Relaxed structures from a DFT study of interstitial P in SiO2 (P3221)

They can include metastable forms and reference structures, such as a clean host or a free molecule. Learned potentials proposed many of the starting structures, and made any amorphous part.

A periodic cell (O48PSi24, net moment 1 μB), relaxed in DD-RSH-CAM:
73
Lattice="-4.9196 -8.521 0 -9.8392 0 0 0 0 -10.8317" pbc="T T T"
Si -10.936 -2.156 -10.646
O -12.066 -5.881 -10.19
O -7.161 -5.926 -10.181
O -4.585 -1.783 -10.249
O -9.477 -1.907 -10.064
O -9.61 -6.71 -9.903
O -4.713 -6.572 -9.719
O -6.999 -2.523 -9.716
O -2.118 -2.246 -9.446
Si -10.982 -6.412 -9.165
Si -6.139 -6.357 -9.038
Si -8.387 -2.302 -8.97
Si -3.632 -2.134 -9.02
O -11.563 -7.775 -8.608
O -4.061 -3.533 -8.398
O -6.675 -7.681 -8.319
O -8.814 -3.648 -8.232
O -10.755 -5.358 -7.993
O -6.021 -5.195 -7.949
O -8.248 -1.139 -7.883
O -3.665 -0.963 -7.938
Si -12.305 -8.425 -7.372
Si -5.006 -4.164 -7.287
Si -7.564 -8.468 -7.242
Si -9.854 -4.301 -7.212
O -13.253 -7.377 -6.644
O -10.763 -3.154 -6.602
O -5.783 -2.942 -6.622
O -8.489 -7.464 -6.435
O -6.21 -0.357 -6.399
O -4.139 -4.92 -6.19
O -1.678 -0.719 -6.24
O -9.094 -5.022 -6.013
Si -5.729 -1.666 -5.667
Si -3.676 -6.285 -5.513
Si -10.991 -2.026 -5.505
Si -8.684 -6.383 -5.296
O -4.341 -1.544 -4.921
O -12.186 -6.007 -4.688
O -9.662 -1.674 -4.7
O -4.795 -6.818 -4.523
O -7.317 -6.226 -4.514
O -6.789 -1.873 -4.502
O -2.168 -2.595 -4.416
O -9.789 -6.782 -4.217
P -7.212 -3.357 -4.009
Si -3.539 -2.234 -3.72
Si -11.222 -6.573 -3.557
Si -6.079 -6.635 -3.611
Si -8.989 -2.313 -3.392
O -4.205 -3.547 -3.101
O -11.769 -7.947 -2.986
O -6.39 -8.015 -2.888
O -9.96 -3.402 -2.786
O -5.831 -5.527 -2.497
O -3.377 -1.198 -2.524
O -11.173 -5.575 -2.31
O -8.659 -1.169 -2.328
Si -4.996 -4.298 -1.922
Si -2.409 -0.167 -1.795
Si -7.628 -0.096 -1.767
Si -10.29 -4.434 -1.643
O -8.205 -7.58 -1.07
O -5.906 -3.26 -1.129
O -13.355 -7.508 -0.963
O -8.98 -5.092 -1.008
O -4.003 -4.936 -0.857
O -1.492 -0.94 -0.754
O -6.571 -0.787 -0.793
O -11.034 -3.565 -0.546
Si -8.485 -6.329 -0.13
Si -6.017 -2.085 -0.062
Si -3.629 -6.232 -0.018

A periodic cell (O48PSi24, atomic moments summing to 0.5 μB), relaxed in r2SCAN with forces of up to 0.44 eV/Å left:
73
Lattice="-4.9196 -8.521 0 -9.8392 0 0 0 0 -10.8317" pbc="T T T"
Si -10.919 -2.113 -10.633
O -4.51 -1.767 -10.311
O -11.996 -5.879 -10.241
O -7.075 -5.905 -10.237
O -9.409 -1.887 -10.118
O -9.53 -6.728 -9.822
O -6.921 -2.534 -9.652
O -4.637 -6.588 -9.648
O -2.053 -2.247 -9.365
Si -10.967 -6.459 -9.154
Si -6.115 -6.385 -9.031
Si -8.366 -2.333 -8.962
Si -3.613 -2.168 -9.024
O -11.592 -7.857 -8.671
O -4.084 -3.604 -8.463
O -6.697 -7.751 -8.39
O -8.844 -3.724 -8.293
O -10.821 -5.427 -7.918
O -6.069 -5.248 -7.877
O -3.719 -1.019 -7.89
O -8.293 -1.19 -7.813
Si -12.349 -8.423 -7.372
Si -5.042 -4.155 -7.285
Si -7.603 -8.467 -7.248
Si -9.899 -4.305 -7.208
O -13.308 -7.312 -6.711
O -10.81 -3.098 -6.668
O -5.83 -2.88 -6.685
O -8.556 -7.398 -6.518
O -6.25 -0.274 -6.332
O -1.692 -0.636 -6.18
O -4.149 -4.836 -6.129
O -9.129 -4.95 -5.945
Si -5.713 -1.625 -5.67
Si -3.644 -6.239 -5.513
Si -10.973 -1.989 -5.507
Si -8.675 -6.358 -5.3
O -4.274 -1.523 -4.972
O -12.091 -5.976 -4.747
O -9.589 -1.663 -4.739
O -7.241 -6.234 -4.6
O -4.7 -6.832 -4.456
O -2.117 -2.601 -4.38
O -6.699 -1.881 -4.421
O -9.713 -6.809 -4.143
P -7.172 -3.405 -4.005
Si -3.537 -2.266 -3.728
Si -6.054 -6.677 -3.611
Si -11.2 -6.6 -3.555
Si -8.952 -2.372 -3.417
O -4.221 -3.619 -3.159
O -6.421 -8.102 -2.956
O -11.795 -8 -3.043
O -9.967 -3.487 -2.882
O -3.444 -1.261 -2.469
O -5.872 -5.595 -2.423
O -11.215 -5.631 -2.257
O -8.693 -1.228 -2.293
Si -5.043 -4.301 -1.925
Si -2.457 -0.174 -1.801
Si -7.667 -0.095 -1.774
Si -10.325 -4.433 -1.647
O -5.968 -3.201 -1.19
O -8.267 -7.535 -1.139
O -13.42 -7.453 -1.039
O -8.988 -5.022 -0.952
O -4.037 -4.854 -0.791
O -1.512 -0.848 -0.69
O -6.596 -0.712 -0.729
O -11.103 -3.499 -0.597
Si -8.462 -6.301 -0.123
Si -5.998 -2.049 -0.06
Si -3.614 -6.201 -0.019

A periodic cell (O48PSi24, atomic moments summing to 0.5 μB), relaxed in r2SCAN with forces of up to 0.51 eV/Å left:
73
Lattice="-4.9196 -8.521 0 -9.8392 0 0 0 0 -10.8317" pbc="T T T"
Si -3.638 -6.094 -10.811
Si -1.365 -2.049 -10.823
Si -6.041 -1.617 -10.68
O -7.183 -6.015 -10.211
O -9.743 -1.862 -10.182
O -12.062 -5.936 -10.054
O -7.203 -2.468 -9.946
O -9.586 -6.87 -9.826
O -4.709 -6.729 -9.776
O -2.405 -2.53 -9.696
O -4.817 -1.404 -9.668
Si -6.156 -6.561 -9.091
Si -8.593 -2.305 -9.145
Si -10.959 -6.552 -9.047
Si -3.734 -2.257 -8.838
O -6.655 -7.987 -8.499
O -11.418 -7.977 -8.445
O -8.951 -3.707 -8.439
O -4.313 -3.67 -8.323
O -8.458 -1.172 -8.003
O -6.103 -5.511 -7.857
O -10.758 -5.482 -7.841
O -3.39 -1.344 -7.565
Si -7.505 -0.057 -7.345
Si -5.212 -4.357 -7.167
Si -9.845 -4.299 -7.23
Si -2.528 -0.042 -7.211
O -13.323 -7.339 -6.854
O -8.444 -7.434 -6.636
O -10.739 -3.111 -6.589
O -6.181 -3.254 -6.491
O -8.883 -4.896 -6.068
O -6.676 -0.695 -6.112
O -1.482 -0.539 -6.08
O -4.255 -4.991 -6.02
Si -13.418 -6.384 -5.565
Si -8.446 -6.326 -5.463
Si -6.159 -2.052 -5.403
Si -10.911 -1.974 -5.445
O -6.949 -6.277 -4.853
O -11.968 -6.112 -4.918
O -4.658 -1.857 -4.863
O -9.512 -1.68 -4.708
O -4.484 -7.202 -4.503
O -2.171 -2.496 -4.384
O -9.486 -6.755 -4.308
O -7.102 -2.407 -4.138
Si -5.923 -7.011 -3.838
Si -10.963 -6.504 -3.712
Si -3.619 -2.291 -3.708
Si -8.549 -2.099 -3.494
O -6.555 -8.321 -3.162
O -11.438 -7.851 -2.966
O -4.049 -3.654 -2.955
O -9.156 -3.41 -2.798
O -5.666 -6.052 -2.565
O -10.959 -5.304 -2.64
O -3.641 -1.143 -2.571
O -8.423 -0.974 -2.337
P -6.761 -4.867 -2.2
Si -2.649 -0.073 -1.917
Si -12.413 -8.307 -1.76
Si -10.139 -4.207 -1.807
Si -4.978 -3.85 -1.627
O -8.406 -7.326 -1.352
O -13.316 -7.083 -1.248
O -11.181 -3.167 -1.156
O -5.433 -2.411 -1.089
O -1.828 -0.652 -0.652
O -9.295 -4.906 -0.619
O -4.124 -4.647 -0.5
O -6.641 -0.254 -0.462
Si -8.594 -6.275 -0.118
